Calculated properties

## MnTlSbI6 [#149]
WC results
largest spin moment on one atom: 4.241 μB

## Au2BaSi [#141]
r²SCAN results
lattice constant a: 5.333 Å
lattice constant c: 16.25 Å
density: 8.040 g/cm³
mean distance to the nearest neighbour: 2.724 Å
shortest distance between two atoms: 2.430 Å

## AlRu6Zr5 [#12], hafnium substitutional on zirconium (Hf_Zr) (site 3 of 3), substituted fraction x = 1/10
r²SCAN results
substitution energy: -0.29 eV

## PtAu3 [I4/mmm], (100) surface, 10.3 Å film
BEEF-vdW results
computed band gap: 0.00 eV

## Zn5CdS3Se3 [#8], neutral sulfur on the selenium site (S_Se) (site 3 of 3), 36-atom simulation cell, with respect to the elemental phases
SCAN+rVV10 results
remark: doubtful: it includes the strain energy of another functional's geometry
formation energy: -0.29 eV

## 4H(a)-TaSe2, nanosheet, thickness of 3 layers
r²SCAN+rVV10 results
remark: doubtful: the cells may differ in a second way, such as a distortion that only some of them made, so their differences needn't come from the stated change
work function: 5.62 eV
expt.: TaSe2 (P63/mmc): work function = 5.5 eV (film, 4 layers, in-situ ultraviolet photoemission)

## Al2Ag2S3Te [#5]
GW (G₀W₀@HSE06) results
computed band gap: 3.01 eV

## Pd2Ca5 [#15]
r²SCAN results
lattice constant a: 16.50 Å
lattice constant b: 6.694 Å
lattice constant c: 7.683 Å
density: 3.261 g/cm³
mean distance to the nearest neighbour: 2.941 Å
β of the conventional cell: 97.28 °
expt.: a = 16.694, b = 6.708, c = 7.704 Å (cell quoted from ICSD 619503, on the paper's own axes)

## Sn3ZrSSe7 [#1], neutral sulfur on the selenium site (S_Se) (site 1 of 7), 24-atom simulation cell, with respect to the elemental phases
N12 results
remark: doubtful: it includes the strain energy of another functional's geometry
formation energy: -0.18 eV

## AlInAsSb [#115], neutral antimony on the aluminum site (Sb_Al), 32-atom simulation cell, with respect to the elemental phases
MS0 results
remark: doubtful: it includes the strain energy of another functional's geometry
formation energy: 2.20 eV

## SnGaZnSb3 [#44], (100) surface, d_slab = 8.8 Å
BEEF-vdW results
density of states within about 0.2 eV of the Fermi level: 0.263 states/eV per atom

## CsIF6 [R-3], (11-20) surface, 12.2 Å film
AM05 results
ionization energy: 7.52 eV

## Hf5Te8 [#12], neutral hafnium vacancy (V_Hf) (site 1 of 3), supercell of 26 atoms, under hafnium-rich conditions
GGA-PBEsol results
formation energy: 0.63 eV

## ZnPt3Ti2 [#12], (100) surface, d_slab = 8.2 Å
r²SCAN results
work function: 4.14 eV

## Ga2AuRhSr [#129], (110) surface, d_slab = 8.7 Å
r²SCAN+D3(BJ)-ATM results
remark: doubtful
density of states within about 0.2 eV of the Fermi level: 0.386 states/eV per atom

## Ta3Te4 [#176], (0001) surface, d_slab = 8.9 Å
HSE results
computed band gap: 0.00 eV

## Ga3In5Se4S4 [#1], iodine substitutional on selenium (I_Se) (site 2 of 4), substituted fraction x = 1/8
vdW-DF3-opt2 results
remark: doubtful: it includes the strain energy of another functional's geometry
substitution energy: 0.92 eV

## CsRb4I5 [R-3m], (11-20) surface, 10.4 Å film
HSE results
ionization energy: 5.92 eV

## FeTiBa2O6 [#225], neutral iron vacancy (V_Fe), 40-site supercell
SOGGA results
density of states within about 0.4 eV of the Fermi level: 0.371 states/eV per atom
spin polarisation near the Fermi level: -21.14 %
net spin moment of the cell: 8.558 μB
largest spin moment on one atom: 2.162 μB

## Ga2InAuLa [#44], (100) surface, d_slab = 4.3 Å
r²SCAN results
surface energy: 0.93 J/m²

## ScHf2Si2 [P4/mbm], (100) surface, 14.0 Å film
TM results
density of states within about 0.2 eV of the Fermi level: 1.085 states/eV per atom

## VIrCuGa [F-43m], (110) surface, 18.9 Å film
GGA-PBEsol results
computed band gap: 0.00 eV

## Cu5Rh [#12], (010) surface, d_slab = 5.4 Å
GGA-PBEsol results
density of states within about 0.2 eV of the Fermi level: 0.661 states/eV per atom

## Ti3Al2 [C2/m]
GGA-PBEsol results
density of states within about 0.4 eV of the Fermi level: 0.946 states/eV per atom
spin polarisation near the Fermi level: -0.33 %
largest spin moment on one atom: 0.365 μB